DFT results

Q: What does DFT (r2SCAN) give for BaNi2Si2 [P4/nmm]?
A: The V/N is 19.2 Å^3/atom.
Experimentally, BaNi2Si2 (Cmcm) has a volume of 19.70 Å³/atom (diffraction).

Task: estimate the DFT (r2SCAN) result for Mn3Ni3As2P [P-62m].
Answer: electric field gradient Vzz at P 0.65 ×10²¹ V/m² and EFG asymmetry parameter η at the P site 0.99